1. CuNi₂InSb in No. 156: HSE DOS within ~0.2 eV of EF 0.279 states/eV per atom
2. Cd₄MgTe₅ in No. 44: r²SCAN atomic volume 35 Å³ per atom
3. W₂Mo₂SeS₇ in No. 1: rVV10 heat of formation -0.9 eV atom⁻¹
4. Sn4ZrS9Te in P3m1: rVV10 bulk modulus B0 33 GPa
5. SrAg₅ in No. 216: PBEsol+D3(BJ) heat of formation -0.1 eV atom⁻¹
6. GaB₄As₃PSb in No. 1, uniaxial strain ε = -1.6% along [100]: SevenNet-l3i5 (machine-learned potential) strain energy 1.416 meV/atom, uniaxial stress σ (positive in tension) -1.819 GPa
7. PtS in P42/mmc, +1.5% shear strain between [110] and [001]: BEEF-vdW calculated E_gap 0.3 eV [measured: unstrained PtS (tetragonal, B17, P42/mmc): optical gap 0.8 eV (polycrystal)]
8. PdCu2Sn4 in R-3m: DFT-LDA (remark: doubtful: it includes the strain energy of another functional's geometry) heat of formation -0.2 eV atom⁻¹
9. Al6N4PAs in P3m1: GGA-PBEsol heat of formation -0.8 eV atom⁻¹
10. Ag₃AuS₂ in No. 166: DFT-LDA (remark: doubtful: it relaxed to a cell whose proportions differ from the given one's by over 8%) atomic volume 24 Å³ per atom [measured: Ag3AuS2 (P4132): volume 19.13 Å³/atom (diffraction)]
11. Cu₄SnGeS₆ in No. 8, +2% (100) biaxial strain: HSEsol calculated E_gap 0.5 eV
12. TaMoVCrC₂ in No. 99, uniaxial strain ε = +2% along [110]: PET-OMat-S (machine-learned potential) atomic volume 12 Å³ per atom
13. CdSnGe2As4 in I-4: HSE heat of formation 0.0 eV atom⁻¹
14. ZrNbN2 in P4/mmm: GGA-PBEsol (remark: doubtful: the cell and its end members may not have kept one structure) excess enthalpy over a mechanical mixture of Fm3̄m ZrN and Fm3̄m NbN 19.46 meV/atom
15. MgZrSb in No. 129: HSE bulk modulus B0 76 GPa
16. CsF₃ in No. 166: RPA@r2SCAN heat of formation -1.5 eV atom⁻¹